First-principles data

1. P₃Ra [C2/m]: r2SCAN+rVV10 shifted to the HSE06 gap refractive index at 589 nm normal to the bc plane 3.26, n (E ∥ b, λ = 589 nm) 3.54, RI at 589 nm (along c) 3.73
2. BaCa₂F₇ [C2/m]: r2SCAN shifted to the HSE06 gap principal refractive index at 589 nm (28° from a) 0.88, refractive index (589 nm, 37° from c) 1.05, n (E ∥ b, λ = 589 nm) 1.08
3. Br₇Hg₃Rb [C2/m]: r2SCAN+rVV10 shifted to the HSE06 gap principal refractive index at 589 nm (43° from a) 1.92, n (E ∥ b, λ = 589 nm) 2.11, refractive index (589 nm, 38° from c) 2.41
4. AgCaErTe₃ [P2₁/m]: r2SCAN+rVV10 shifted to the HSE06 gap refractive index (589 nm, 7° from c) 3.24, n (E ∥ b, λ = 589 nm) 3.37, 589 nm index of refraction with vibration direction approximately normal to (100) 3.44
5. FeLi₄O₁₂Po₂Sb [P1]: r2SCAN shifted to the HSE06 gap principal refractive index at 589 nm (29° from a) 3.18, refractive index (589 nm, 26° from c) 3.19, 589 nm refractive index along an indicatrix axis inclined at 32° to b 3.71
6. BaS₃Ti [Cc]: r2SCAN shifted to the HSE06 gap principal refractive index at 589 nm (46° from a) 2.92, n (E ∥ b, λ = 589 nm) 2.98, refractive index (589 nm, 38° from c) 3.49; vs experiment: BaS3Ti (P63/mmc): refractive index 2.61 (in the basal plane, polarised FTIR with ellipsometry)
7. B₃F₃Li₂O₄ [P2₁2₁2₁]: r2SCAN shifted to the HSE06 gap na(589 nm) 1.40, n (E ∥ b, λ = 589 nm) 1.44, RI at 589 nm (along c) 1.44
8. Br₄Cl₂Cs₂Sn [C2/m]: r2SCAN+rVV10 shifted to the HSE06 gap refractive index (589 nm, 35° from c) 1.86, principal refractive index at 589 nm (34° from a) 1.91, n (E ∥ b, λ = 589 nm) 1.95
9. CoCrMgS₄ [Imma]: r2SCAN shifted to the HSE06 gap na(589 nm) 3.38, n (E ∥ b, λ = 589 nm) 3.20, RI at 589 nm (along c) 3.27
10. KScO2 [R-3m]: r2SCAN shifted to the HSE06 gap refractive index at 589 nm (E ⊥ c) 1.91, RI at 589 nm (along c) 1.82
11. AuCs₂PS₄ [Pbcm]: r2SCAN+rVV10 shifted to the HSE06 gap na(589 nm) 2.03, n (E ∥ b, λ = 589 nm) 2.27, RI at 589 nm (along c) 2.15
12. YVRh2Sb2 [Pmn21]: r2SCAN shifted to the HSE06 gap na(589 nm) 5.24, n (E ∥ b, λ = 589 nm) 5.58, RI at 589 nm (along c) 5.46
13. Pa₂RbS₈Sb [Cm]: r2SCAN+rVV10 shifted to the HSE06 gap RI (λ = 589 nm, ⊥ ab plane) 2.71, na(589 nm) 3.63, n (E ∥ b, λ = 589 nm) 4.21
14. KVO₂(SeO₄)·H₂O [P2₁/c]: r2SCAN shifted to the HSE06 gap n (E ∥ b, λ = 589 nm) 1.74, na(589 nm) 1.78, RI (λ = 589 nm, ⊥ ab plane) 1.95
15. GdS₃Y [Pnma]: r2SCAN shifted to the HSE06 gap na(589 nm) 2.88, n (E ∥ b, λ = 589 nm) 2.87, RI at 589 nm (along c) 2.93
16. Cl₆GaRh [C2]: r2SCAN+rVV10 shifted to the HSE06 gap RI (λ = 589 nm, ⊥ ab plane) 2.04, na(589 nm) 2.16, n (E ∥ b, λ = 589 nm) 2.16